[PBEsol] Sr2TaNbF14 (space group Pm): static dielectric constant = 9.8
[rVV10] ZnN2F2 (space group C2/m, No. 12), external pressure of 2 GPa: calculated band gap = 4.66 eV
[r2SCAN] Sr6Pb2SO (space group Fm-3m, No. 225): highest zone-centre vibration of the computed cell = 301.9 cm⁻¹
[PBEsol] InGa3PAs3 (space group R3m, No. 160) (remark: without LO-TO splitting): highest zone-center phonon frequency = 326 cm⁻¹
[LDA] HfV2C (space group Cmmm, No. 65), keeping the HfTi2C lattice: net magnetic moment = 0.00 μB per atom
[HSE06] SrPtF (space group R-3m, No. 166): calculated smallest direct gap = 1.527 eV
[DD-r²SCANH] vacancy-ordered double perovskite Cs2TeBr6, keeping the Cs2TeCl6 lattice: calculated band gap = 3.18 eV [experiment: unstrained Cs2TeBr6 (Fm-3m): optical gap = 2.68 eV (powder, UV-visible absorption)]
[r2SCAN] Sn2Ge3S2Te3 (space group Cm): volume = 27.3 Å³ per atom
[PET-OMAD-S (machine-learned potential)] CaS3 (space group Aea2, No. 41): formation energy = -1.04 eV per atom
[PBEsol] Mg2GeO4 (space group Cmc21): lowest optical phonon at the zone centre (negative if imaginary) = 65.78 cm⁻¹, mean electronic relative permittivity = 3.708, long-wavelength refractive index (mean over directions) = 1.926 [experiment: Mg2GeO4 (Fd-3m): refractive index = 1.769 (powder, at 589 nm, grain immersion in white light)]
[HSE06] Ga4N3P (space group P3m1, No. 156): density of states within about 0.2 eV of the Fermi level = 0.038 states/eV per atom
[TM] Fe2Ga2Ge (space group P-3m1) (remark: not the ground state): net magnetic moment = 0.62 μB per atom